Calculated properties

ordered Ge1.5Si1.5N4 in #166, neutral vacant silicon site (4-fold site), vs. pure elements, 28 atoms/cell by GGA-PBE → formation energy 9.75 eV
ordered In0.75Ga0.25N in #8, substitutional cadmium on the gallium site, biaxially strained by +1.2% in the (001) plane ({10-11} in parent hexagonal indices), 1 out of 4 replaced by GGA-PBE → computed gap between filled and empty levels 0.000 eV
CoNiSi4 in P4/mmm, (101) surface, 12.4 Å film by GGA-PBEsol (remark: doubtful: it includes the strain energy of another functional's geometry) → surface energy 1.55 J/m²
CuInTe2 in C2/m, (010) surface, 4.1 Å film by GGA-PBE → computed band gap 1.51 eV; vs measured: bulk CuInTe2 (I-42d): band gap = 1.06 eV
wurtzite indium monoantimonide in #186, (10-10) surface plane, d_slab = 16.1 Å by PBEsol+D3(BJ) → ionization energy 4.48 eV; vs measured: InSb (F-43m): ionisation energy = 4.77 eV
HfSSe in #156, ultrathin sheet, 5 layers thick by GGA-PBE → ionization energy 5.70 eV
FeCo2Ni2 in #12, (100) surface plane, d_slab = 14.2 Å by RPBE → work function 4.42 eV
Ga3PAs2 in Cm, N substituting for P, 1 in 6 by r²SCAN (remark: doubtful: it includes the strain energy of another functional's geometry) → substitution energy 1.31 eV
AgAl in #187 by WC → density of states within about 0.2 eV of the Fermi level 0.240 states/eV per atom, mean Fermi velocity 9.946 10⁵ m/s
silicon(IV) oxide in #4, substitutional antimony on the silicon site (site 2 of 2), substitution level 1/12 by HSE06@PBE → computed widest gap near the Fermi level 3.244 eV, computed gap between filled and empty levels 1.927 eV, net spin moment of the cell 1 μB, largest spin moment on one atom 0.195 μB; vs measured: undoped SiO2 (amorphous, fused silica): band gap = 9.0 eV (298 K)
ordered Ta0.5Nb0.5C in #166, neutral interstitial hydrogen, vs. pure elements, 28 atoms/cell by rVV10 (remark: doubtful: it includes the strain energy of another functional's geometry) → formation energy 2.03 eV
platinum in #225, neutral monovacancy, vs. pure elements, 27 atoms/cell by EAM (force field) → formation energy 1.78 eV; vs measured: Pt (Fm-3m): vacancy formation energy = 1.4 eV (quenched-in resistivity)
rock-salt caesium chloride in #225, (001) surface plane, d_slab = 3.5 Å by HSE06@PBE → electron affinity 1.05 eV
TiMo5 in #10, (100) surface plane, d_slab = 11.0 Å by GGA-PBE → mean distance to the nearest neighbour 2.613 Å, distance between the film's outermost nuclei 9.617 Å, shortest distance between two atoms 2.470 Å
In2AlBP4 in Cm by GGA-PBEsol → volume 20.3 Å³ per atom
r-boron nitride in #160, ultrathin sheet, 3 layers thick by DFT-LDA → cleavage energy 0.16 J/m²